Computed values

CaAuBi in P63/mmc, under 4 GPa | r²SCAN | relative volume change -7.577 %
RbInP in C2/m | HSE | calculated electronic band gap 1.12 eV
niobium pentoxide in Pbam | PET-MAD-S 1.6 (machine-learned potential) | average volume per atom 17.9 Å3/atom; vs measured: Nb2O5 (C2/c): volume 11.91 Å³/atom (diffraction)
BaTiAs2O8 in P-3 | r²SCAN | E_f -2.31 eV atom⁻¹
Y5Se7 in C2/m, lattice fixed to that of Y5S7 | HSE | average DOS within approximately ±0.4 eV of the Fermi level 0.151 states/eV per atom
LaZrN2 in R-3m, +1.5% biaxial strain in the (0001) plane | r²SCAN | average DOS within approximately ±0.2 eV of the Fermi level 0.263 states/eV per atom | mean Fermi speed 7.537 10⁵ m/s | strain-induced change in total energy 6.115 meV per atom | half-trace of the in-plane stress tensor (compression negative) 4.572 GPa
TaNb2WSe8 in Pmm2 | rev-vdW-DF2 | average DOS within approximately ±0.4 eV of the Fermi level 0.604 states/eV per atom
In6TeSe2S3 in P3m1, uniaxially strained by -1% along [11-20] | HSE06+D3 | unit-cell parameter a 3.999 Å | c 25.60 Å | volumetric mass density 5.048 g cm⁻³ | mean NN distance 2.609 Å | shortest In–X distance (X in the first shell) 2.542 Å | largest In–ligand distance in the first coordination shell 2.798 Å
Ga4Al3P3As4 in Imm2 | HSE | calculated minimum direct band gap 2.016 eV
Pb2ZrO4 in I4/mmm | GGA-PBEsol (remark: doubtful) | directionally averaged hole effective mass (harmonic mean) 0.528 m_0
MoWPt4 in C2/m | r²SCAN | E_f -0.37 eV atom⁻¹
W2MoVTe8 in P3m1 | r2SCAN+rVV10 | average volume per atom 25.9 Å3/atom
δ-AuSn | optB88-vdW | C13 49.89 GPa | C33 119.5 GPa | C44 20.79 GPa | Poisson's ratio (Voigt–Reuss–Hill average) 0.372 | longitudinal wave speed cL in a polycrystal 2.925 km/s | transverse sound velocity vt of the polycrystalline aggregate 1.321 km/s; vs measured: Poisson's ratio 0.3 (δ, polycrystal, resonance)
Mn6SiGeC2 in I-42m, ε_biax = +3% in the (001) plane, all other strains zero | r²SCAN | magnetic moment 1.56 μB per atom
Ti2Ni4SnGa in P4/mmm | GGA-PBEsol | bulk elastic modulus 170 GPa
WV3O8 in P2/m, [010], [001] shear strain component = +1.2% | SCAN | average DOS within approximately ±0.4 eV of the Fermi level 0.354 states/eV per atom | DOS spin polarization near EF 88.62 % | highest spin moment of any atom 1.404 μ_B
Sc2Ag in I4/mmm | AM05 | average volume per atom 21.2 Å3/atom
Ge5C3 in P-4m2 | GGA-PBEsol | E_f 1.05 eV atom⁻¹
La2Cu2O5 in Pbam, -0.8% isotropic strain within the (100) plane | PET-MAD-S 1.6 (machine-learned potential) | average volume per atom 12.1 Å3/atom; vs measured: unstrained La2Cu2O5 (Pbam): volume 12.53 Å³/atom (diffraction)
Zr2Co3Ni in R-3m | r2SCAN+rVV10 | E_f -0.21 eV atom⁻¹
tetragonal bismuth ferrite, uniaxially strained by +3% along [100] | r2SCAN+rVV10 | magnetic moment 0.00 μB per atom; vs measured: BiFeO3 (perovskite): saturation moment per atom 0.01 μB (in a saturating field, 5 K, weak ferromagnetism of canted antiferromagnet, epitaxial film, SQUID magnetometry)
C5H5N3S in P-1 | r2SCAN+rVV10 | effective mass of electrons 2.46 m_0
1T-Sc2CCl2 | HISS | calculated minimum direct band gap 2.445 eV | directionally averaged hole effective mass (harmonic mean) 0.961 m_0
Nb6C in P-31m, lattice fixed to that of Zr6C | HSE | calculated electronic band gap 0.00 eV
MoWFe2As4 in Pm | r²SCAN | E_f -0.10 eV atom⁻¹
MoIrCo3Ni3 in P-4m2 | DFT-LDA (remark: doubtful) | E_f 0.01 eV atom⁻¹
MgMn2PbO6 in R3 | GGA-PBEsol | magnetic moment 0.60 μB per atom
ZrNi2In5 in I4/mmm, ε_biax = +1.5% in the (001) plane, all other strains zero | LAK | average DOS within approximately ±0.2 eV of the Fermi level 0.370 states/eV per atom
C2N2O6S2 in C2/c, under 6 GPa | HSE06+D3(BJ) | minimum optical phonon frequency ω_min at the Γ point (imaginary modes negative) 81.94 cm⁻¹
thiourea (CH4N2S) in Pnma, +2.4% uniaxial strain along [001] | HSE06+D3 | effective mass of electrons 1.29 m_0
Sr2Mn4PbSi3 in Amm2 | PET-OMat-S (machine-learned potential) | average volume per atom 19.5 Å3/atom
Ge4P5N3 in R3 | OFR2 | average volume per atom 14.0 Å3/atom